Simulation summary

* tetragonal SnBi2Te4 [I-4m2]: PBE formation energy from the elements -0.1 eV/atom; vs experimental value: SnBi2Te4 (R-3m): formation enthalpy -170.5 kJ/mol, or -0.2524 eV/atom (298 K, EMF)
* WMoGeSi3 [P4mm], +1.2% biaxial strain in the (001) plane: PET-MAD-S 1.6 (machine-learned potential) atomic volume 14 Å^3/atom
* CrTe2, sheet: RPBE electron work function 4.7 eV
* GeBiGa3Te7 [P3m1]: rev-vdW-DF2 (remark: doubtful: it includes the strain energy of another functional's geometry) formation energy from the elements -0.1 eV/atom
* tetragonal GaAl2Sb3 [I-4m2], uniaxially strained by +0.5% along [001]: MACE-MPA-0 (machine-learned potential) (remark: without LO-TO splitting) top zone-centre optical mode 292 1/cm
* tetragonal Fe2MnAlO6 [P4/mmm], under 8 GPa pressure: PBE atomic volume 10 Å^3/atom
* trigonal Sb3Al3P5As [P3m1]: PBEsol density of electronic states g(E) within roughly 0.4 eV on either side of the Fermi level 0.289 states/eV per atom
* BAlAsSb [R3m]: PET-OMAD-S (machine-learned potential) formation energy from the elements 0.0 eV/atom
* monoclinic InGa2AlAs4 [Pm], uniaxially strained by +1.6% along [010]: PBEsol lattice parameter along the a axis 5.713 Å, b lattice parameter 4.145 Å, c 8.176 Å, ρ 4.983 g/cm³, avg. NN distance rNN 2.475 Å, minimum distance from As to its nearest neighbors 2.444 Å
* HfGe3O8 [Immm]: PBE formation energy from the elements -2.0 eV/atom
* cubic Gd3Co6Ge2 [Im-3m]: PBE+U atomic volume 16 Å^3/atom
* CrBr2 [C2/m], at 3 GPa: r2SCAN+rVV10 (remark: not the ground state) magnetization M 1.3 Bohr magnetons per atom
* trigonal VMoSe3S [P3m1], under 3 GPa pressure: HSE06 magnetization M 0.2 Bohr magnetons per atom
* cubic strontium magnesium tungstate: r2SCAN lattice parameter along the a axis 7.921 Å, ρ 6.406 g/cm³, avg. NN distance rNN 2.109 Å, minimum distance from O to its nearest neighbors 1.921 Å, longest O–neighbour distance in the first coordination sphere 2.040 Å
* orthorhombic iron digermanide [Fmmm], -2% (110) biaxial strain: RPBE (remark: doubtful: the run may have ended in a false, metastable or unconverged electronic or spin state) density of electronic states g(E) within roughly 0.4 eV on either side of the Fermi level 0.400 states/eV per atom, largest atomic spin magnetic moment 1.318 μ_B; vs experimental value: unstrained FeGe2 (I4/mcm): ordered moment 1.2 μB (for Fe)
* cubic In3AlP4 [P-43m]: r2SCAN+D3(BJ)-ATM effective mass of electrons 0.15 m_0
* Co3In2 [R-3m]: PBE atomic volume 16 Å^3/atom
* double perovskite BYNO: PBE atomic volume 15 Å^3/atom; vs experimental value: volume 14.99 Å³/atom (diffraction)
* rhombohedral Al2PBi [R-3m], +2.4% (0001) biaxial strain: PBEsol lattice strain Δd/d0 of the (0001) planes -2.484 %
* half-Heusler TiNiSb: LDA formation energy from the elements -0.6 eV/atom
* ScInN2 [Pmmn]: PET-MAD-S 1.6 (machine-learned potential) K0 192 GPa
* monoclinic Y2HfSiO7 [Cm]: BLYP+U theoretical bandgap 4.8 eV
* trigonal CdHgSeTe [P3m1]: LDA (remark: doubtful: it includes the strain energy of another functional's geometry) formation energy from the elements -0.2 eV/atom
* rhombohedral Ta5Al2C3 [R-3m], +1% (0001) biaxial strain: r2SCAN theoretical bandgap 0.0 eV
* tetragonal EuFe9Ga2 [I41/amd]: PBE+U atomic volume 14 Å^3/atom
* tetragonal VWN2Se2 [P4/mmm]: LDA magnetization M 0.0 Bohr magnetons per atom
* monoclinic MgZn2O3 [P21/m]: SevenNet-0+D3(BJ) (machine-learned potential) formation energy from the elements -1.9 eV/atom
* monoclinic HfTi3O8 [Cm], -2.4% (001) biaxial strain: GFN1-xTB (tight binding) (remark: doubtful) effective mass of electrons 2.49 m_0
* trigonal Ge7Si [P3m1], uniaxially strained by -2.25% along [11-20]: r2SCAN0 theoretical Eg^dir 1.559 eV
* trigonal Ga2TeSe [P3m1]: LDA (remark: doubtful: it includes the strain energy of another functional's geometry) formation energy from the elements -0.4 eV/atom
* In2GaP3 [P3m1]: MACE-MPA-0 (machine-learned potential) formation energy from the elements -0.3 eV/atom
* orthorhombic SrHgPBr [Pmm2]: revPBE+D3(BJ) formation energy from the elements -0.9 eV/atom